DFT results

compound & space group & system & method & average volume per atom [Å³/atom] & measured \\
\hline
SiCl2 & Pnma & - & r²SCAN+D3(BJ)-ATM & 27.8 & SiCl2 (C2/c): volume = 30.35 Å³/atom (293 K, diffraction) \\
trigonal Se & P3_121 & biaxially strained by +3% in the (0001) plane & rev-vdW-DF2 & 26.3 & unstrained Se (P3121): volume = 26.10 Å³/atom (diffraction) \\